copper germanium sulfide (Cu2GeS3) [Imm2] by hybrid DFT (HSE06) => computed smallest direct band-gap energy Eg,dir 0.65 eV, computed electronic band gap Eg with SOC included 0.65 eV; vs experimental value: Cu2GeS3 (Cc): band gap = 1.59 eV (exciton photoluminescence), band gap = 1.65 eV (powder, 295 K, quantum-efficiency edge)
potassium indium antimonide (K2InSb) [Cmcm] by DFT (r2SCAN) => V/N 36.3 Å³ per atom
Pb3SnTe4 [Pm-3m] by r2SCAN+rVV10 => computed smallest direct band-gap energy Eg,dir 0.20 eV
barium scandium oxide (Ba2Sc2O5) [Pbam] by DFT (r2SCAN) => r2SCAN electronic dielectric constant 4.10
ZrMoAl intermetallic [Amm2] by DFT (r2SCAN) => degree of current spin polarization (negative when minority-spin dominated) 0.00 %, lowest Drude plasma frequency in any crystal direction 2.20 eV, maximum directional plasma frequency ωp,max 2.35 eV, ρ0λ 21.1 10⁻¹⁶ Ω m², best-axis resistivity scaling figure of merit ρ0 × λ 20.3 10⁻¹⁶ Ω m², highest ρλ among the transport axes 21.7 10⁻¹⁶ Ω m²
Li2IrIn intermetallic [F-43m] by r2SCAN, from the optical spectrum => conduction-electron plasma energy 6.14 eV
silver tungsten selenide (Ag2WSe4) [I-42m] by hybrid DFT (HSE06) => computed smallest direct band-gap energy Eg,dir 2.01 eV
K2CdO2 [Pbcn], (211) surface by DFT (r2SCAN) => surface energy γ 0.45 J/m2
Ba2CuTeO6 [I4/mmm] by r2SCAN+U, with HSE06's ε∞ => εs 16.8
cubic Laves phase CaPt2, start: PBEsol by G0W0@PBEsol => inelastic lifetime τ of 2 eV electrons from PBEsol-based G0W0 7.9 fs, electron inelastic mean free path at 2 eV (G0W0 on top of PBEsol) 3.0 nm, τh at 2 eV (G₀W₀, PBEsol starting point) 5.6 fs, hole IMFP at 2 eV from PBEsol-based G0W0 1.8 nm, electron inelastic mean free path at 5 eV (G0W0 on top of PBEsol) 0.95 nm
CaY2Pd3Al3 intermetallic [Amm2] by DFT (r2SCAN) => electrical resistivity of a square nanowire 8 nm wide at 300 K (r2SCAN, with any SOC correction) 27.1 uOhm cm, electron transport relaxation time τtr at 300 K (Drude model, r2SCAN, incl. any SOC correction) 8.3 fs, phonon-limited resistivity at 77 K from the Ziman formula (r2SCAN, including any spin-orbit correction) 6.76 uOhm cm, plasma frequency (r2SCAN, with any SOC correction) 3.96 eV, temperature coefficient of the phonon-limited resistivity at 300 K 0.356 % per K, maximum-to-minimum directional resistivity ratio from r2SCAN with any spin-orbit coupling correction 2.76
Ti2Sn3 intermetallic [P4/m] by DFT (r2SCAN) => degree of current spin polarization (negative when minority-spin dominated) 0.00 %, lowest Drude plasma frequency in any crystal direction 1.91 eV, maximum directional plasma frequency ωp,max 1.93 eV, ρ0λ 27.1 10⁻¹⁶ Ω m², best-axis resistivity scaling figure of merit ρ0 × λ 26.8 10⁻¹⁶ Ω m², highest ρλ among the transport axes 27.9 10⁻¹⁶ Ω m²
magnesium aluminum oxide spinel by r2SCAN+rVV10 => density ρ 3.59 g cm⁻³, energy relative to competing phases -33 meV atom⁻¹, cohesive energy per atom 6.26 eV per atom; vs experimental value: density = 3.59 g/cm³ (spinel, specific gravity), cohesive energy = 6.101 eV per atom
nickel ruthenium silicide (Ni3RuSi4) [Pm], (10-1) facet, non-spin-polarized by DFT (r2SCAN) => surface energy γ 1.88 J/m2
Ca2Ge3O8 [C2/m] by hybrid DFT (HSE06) => computed band-gap energy 5.09 eV
Sc3Ir2In3 intermetallic [P-62m] by the Boltzmann equation for a metal (r2SCAN, scaled by Ziman's formula, with PBEsol's spin-orbit correction) => phonon-limited resistivity at 77 K from the Ziman formula (r2SCAN, including any spin-orbit correction) 5.71 uOhm cm
scandium indium sulfide (ScInS3) [I4_1/amd] by hybrid DFT (HSE06) => V/N 23.4 Å³ per atom
strontium ruthenium oxide (SrRuO4) [I4_1/a] by Boltzmann equation in r2SCAN => ratio of coherence conductivity κc to total lattice thermal conductivity κL at 300 K (BTE with the r2SCAN functional) 22.36 %, average frequency-normalised phonon broadening at 300 K at the r2SCAN level 4.4 %
CaAg2GeS4 [P-42m] by phonons at Γ and the response to a field (r2SCAN) => static dielectric constant εs (AMSET input) 8.5, effective polar optical phonon energy ħω_po 35 meV
Rb3Cd4 [Cmcm] by DFT (r2SCAN) => photon-energy span of the hyperbolic band 0.00 eV, CIELAB chroma C*ab 4, L* 76, colour coordinate a* 3, CIELAB b* -2, lowest plasma energy Ep over electric-field directions 1.44 eV
Zr2FeNi6 intermetallic [C2/m], (13-1) facet by DFT (r2SCAN) => surface energy γ 2.42 J/m2
Ga4GeSb2Te [I-42m], temperature: 600, carriers: electrons, doping: 19 by strained cells' stresses (r2SCAN+rVV10) => longitudinal elastic constant cl (input to AMSET) 99 GPa
MoGa12 intermetallic [Im-3m] by DFT (r2SCAN) => electron–phonon coupling constant times mean square phonon energy (r2SCAN, including any spin–orbit correction) 65 meV², ω_log 14.7 meV
MgSiSbP(102) slab [I2_12_12_1] by DFT (r2SCAN) => surface energy γ 0.64 J/m2